Compound; Space group; System; Method; Remark; Result; experiment
Al2NP; R3m, No. 160; -2.25% strain along [0001], no Poisson relaxation; GGA-PBE; without LO-TO splitting; highest Γ-point phonon frequency 660 cm⁻¹; -
K4BiVCl12; R-3m, No. 166; -; GGA-PBEsol; -; mean atomic volume 27.2 Å³ per atom; -
Ti8Si5Ge3; P2/m, No. 10; under biaxial strain of +1.5% in the (001) plane; GGA-PBEsol; -; "lattice parameter a 4.391 Å; lattice constant b 3.670 Å; c-axis lattice parameter 14.89 Å; volumetric mass density 5.152 g/cc; mean nearest-neighbor separation 2.603 Å; shortest Ti–neighbor distance in the first coordination shell 2.576 Å"; -
GeScSbSe4; I-4m2; -; SevenNet-0 (machine-learned potential); without LO-TO splitting; highest Γ-point phonon frequency 160 cm⁻¹; -
AgAlO2; Pna21, No. 33; -; GGA-PBEsol; doubtful; static relative permittivity 9.7; -
TiMo2SnS8; C2/m, No. 12; under biaxial strain of -0.8% in the (001) plane; PET-OMat-S (machine-learned potential); -; mean atomic volume 20.8 Å³ per atom; -
cubic perovskite KMnF3; Pm-3m, No. 221; ↑↓↑↓ spin stacking of (001) planes; GGA-PBEsol; -; "lattice parameter a 4.170 Å; volumetric mass density 3.459 g/cc; mean nearest-neighbor separation 2.256 Å"; "KMnF3 (Pm-3m): a = 4.185 Å (190 K, diffraction); KMnF3 (perovskite, Pm-3m): density 3.395 g/cm³ (pycnometry)"
InCrBr3; P21/c, No. 14; -; rev-vdW-DF2; -; highest spin magnetic moment among all atomic sites 3.643 μ_B; -
MgSiO3; Cm; -; rigid-ion Morse (force field); without LO-TO splitting; highest Γ-point phonon frequency 964 cm⁻¹; MgSiO3 (R-3): highest zone-centre phonon 802 cm⁻¹ (powder, 293 K, Raman spectroscopy)
4H-Ge; -; (0001) biaxial strain, ε_∥ = +3%, ε_⊥ = 0; Tersoff (force field); -; "E_strain 23.14 meV per atom; mean in-plane normal stress in the tension-positive convention 5.103 GPa"; -
CdMgSe2; P3m1; -; PET-OMat-S (machine-learned potential); -; lowest q = 0 optical phonon frequency ν_opt (minus sign if imaginary) 46.78 cm⁻¹; -
Co3Ag; I4/mmm, No. 139; non-spin-polarized; GGA-PBEsol; -; average DOS within approximately ±0.4 eV of the Fermi level 2.443 states/eV per atom; -
CrSb; P63/mmc, No. 194; constrained to the TiSb lattice; PET-OMat-S (machine-learned potential); without LO-TO splitting; highest Γ-point phonon frequency 218 cm⁻¹; -
cubic CsGeCl3; -; -; RPBE; -; "directionally averaged hole effective mass (harmonic mean) 0.155 m0; shear modulus (VRH average) 12.43 GPa; VRH Young's modulus 31.39 GPa; elastic constant C11 42.00 GPa; elastic constant C12 12.01 GPa"; -
GeSi3; P-4m2, No. 115; -; GFN1-xTB (tight binding); -; "elastic constant C44 51.77 GPa; ν_H 0.277; Vickers hardness H_V from an empirical formula 6.422 GPa; polycrystalline longitudinal sound velocity 6.904 km s⁻¹; polycrystalline transverse sound velocity 3.837 km s⁻¹; Debye temperature Θ_D from the average sound velocity 450.4 K"; -
WMo2; Fmmm, No. 69; under biaxial strain of -1.5% in the (001) plane; PW91; -; "average DOS within approximately ±0.2 eV of the Fermi level 0.552 states/eV per atom; Fermi velocity averaged over the Fermi surface 7.723 10⁵ m/s"; -
HfTaCN; R3m; on the lattice of HfZrCN; SCAN; -; "average DOS within approximately ±0.2 eV of the Fermi level 0.316 states/eV per atom; Fermi velocity averaged over the Fermi surface 7.099 10⁵ m/s"; -
NiAs-type NiBi; P63/mmc, No. 194; uniaxial [0001] strain of -2%; PET-OMAD-S (machine-learned potential); without LO-TO splitting; highest Γ-point phonon frequency 232 cm⁻¹; -
MoSTe; P63mc, No. 186; -; GGA-PBEsol; -; computed min. direct gap 1.269 eV; -
M'-YTaO4; -; -; GGA-PBE; -; "lattice parameter a 5.148 Å; lattice constant b 5.539 Å; c-axis lattice parameter 5.335 Å; volumetric mass density 7.335 g/cc; mean nearest-neighbor separation 1.991 Å; interaxial angle β in the conventional cell 96.46 deg"; "a = 5.109, c = 5.296 Å (powder, synchrotron X-ray diffraction, on the paper's own axes); YTaO4 (M' monoclinic, P2/c): density 7.55 g/cm³ (lightly doped phosphor)"
full-Heusler MnNi2In; -; constrained to the MnCu2In lattice; LDA; -; "average DOS within approximately ±0.2 eV of the Fermi level 0.678 states/eV per atom; Fermi velocity averaged over the Fermi surface 4.789 10⁵ m/s; electron spin polarization in an energy window around E_F -34.03 %; highest spin magnetic moment among all atomic sites 3.805 μ_B"; unstrained MnNi2In (Fm-3m): ordered moment 3.7 μB (for Mn, 15 K, XMCD)
HfMnGa2; Cmmm, No. 65; -; AM05; -; "average DOS within approximately ±0.2 eV of the Fermi level 0.620 states/eV per atom; electron spin polarization in an energy window around E_F 3.07 %; highest spin magnetic moment among all atomic sites 2.544 μ_B"; -
CdI2-type MgI2; -; under biaxial strain of -2% in the (0001) plane; PBE+D3(BJ); -; "lattice parameter a 4.039 Å; c-axis lattice parameter 6.902 Å; volumetric mass density 4.737 g/cc; mean nearest-neighbor separation 2.889 Å; shortest I–neighbor distance in the first coordination shell 2.889 Å; maximum first-shell bond length around iodine 2.889 Å"; "unstrained MgI2 (CdI2 type, P-3m1): a = 4.14, c = 6.9 Å; unstrained MgI2 (P-3m1): density 4.43 g/cm³ (298 K)"
Na3YCl6; Fm-3m, No. 225; -; GGA-PBE; -; mean atomic volume 29.7 Å³ per atom; Na3YCl6 (P21/c): volume 25.23 Å³/atom (293 K, diffraction)
ScAlGa2N4; Pm, No. 6; -; GGA-PBEsol; -; directionally averaged hole effective mass (harmonic mean) 1.374 m0; -
BC2N; P2221, No. 17; -; GGA-PBEsol; -; "lattice parameter a 3.582 Å; lattice constant b 3.632 Å; c-axis lattice parameter 3.587 Å; volumetric mass density 3.475 g/cc; mean nearest-neighbor separation 1.547 Å; shortest B–neighbor distance in the first coordination shell 1.572 Å"; -
CoPd; P3m1; spins ferromagnetic; GGA-PBE; -; "lattice parameter a 2.683 Å; c-axis lattice parameter 17.20 Å; volumetric mass density 10.25 g/cc; mean nearest-neighbor separation 2.574 Å"; -
TaSe2; P63/mmc, No. 194; -; PBE+D3(BJ); -; formation energy per atom -0.82 eV per atom; -
ZnSiN2; P3m1; -; GGA-PBE; -; directionally averaged hole effective mass (harmonic mean) 0.650 m0; -
LiFePb4; I4/mcm, No. 140; -; GGA-PBE; -; magnetic moment per atom 0.00 μ_B/atom; -
FeCoSi; P-3m1, No. 164; -; GGA-PBE; doubtful; "average DOS within approximately ±0.2 eV of the Fermi level 0.526 states/eV per atom; electron spin polarization in an energy window around E_F -0.34 %"; -
SbO2; I41/amd, No. 141; -; SevenNet-l3i5 (machine-learned potential); -; mean atomic volume 15.7 Å³ per atom; SbO2 (Pna21): volume 12.90 Å³/atom (diffraction)